- NiLa₄SrS₄ (Cmcm, no. 63): GGA-PBEsol volume 24.5 Å³/atom
- Zn₂Cu₃Pd (C2/m, no. 12): r²SCAN volume 12.7 Å³/atom
- Sn₇Ti₃ScSbO₁₆ (P1, no. 1): r²SCAN volume 15.6 Å³/atom
- NiZn₂O₄ (P4₁22, no. 91): r²SCAN volume 10.0 Å³/atom
- In₃Pt₂ (P3̄m1, no. 164): r²SCAN volume 20.1 Å³/atom
- NiPbGe (Cmcm): r²SCAN volume 19.7 Å³/atom
- Hf₂Ag₅F₁₃ (C2/m, no. 12): r²SCAN+rVV10 volume 14.2 Å³/atom
- Hf₅NaGe₅Sb₅ (P4/nmm, no. 129): r²SCAN+rVV10 volume 20.8 Å³/atom
- Al₂AuAgO₄ (P2/m, no. 10): r²SCAN volume 11.1 Å³/atom
- NaZr6Al6C9Sb2 (P-3m1): r²SCAN+rVV10 volume 14.0 Å³/atom
- TiO2 (P321): r²SCAN volume 10.2 Å³/atom; vs experiment: TiO2 (P42/mnm): volume 10.39 Å³/atom (diffraction)
- AlTe (C2/m): r²SCAN+rVV10 volume 31.5 Å³/atom
- L12 PtAu3 (Pm-3m): r²SCAN volume 16.9 Å³/atom
- Pt₂W (P6₃/mmc, no. 194): r²SCAN volume 15.5 Å³/atom
- Ga₂Ni₅O₈ (Immm, no. 71): HSE volume 9.6 Å³/atom
- ordered PdIn₀.₇₅Ga₀.₂₅ (P3₁, no. 144): r²SCAN volume 17.2 Å³/atom
- Al₉Ir₂Ba (P6/mmm, no. 191): r²SCAN volume 19.4 Å³/atom
- AlY₂SiSe₄ (P3̄m1, no. 164): HSE volume 28.5 Å³/atom
- Y₃La₅O₁₂ (Pm, no. 6): HSE volume 15.7 Å³/atom
- IrInS₃ (R3m, no. 160): optB86b-vdW volume 21.0 Å³/atom
- Hf₇Mg₄N₁₂ (C2, no. 5): HSE volume 11.7 Å³/atom
- MoSeS (P6₃mc, no. 186): HSE06+D3 volume 17.7 Å³/atom
- Ta₄KC₃N₂ (R3̄m, no. 166): r²SCAN volume 12.1 Å³/atom
- BaSrSc6Ti2Os6Sb2 (P4mm): r²SCAN volume 21.2 Å³/atom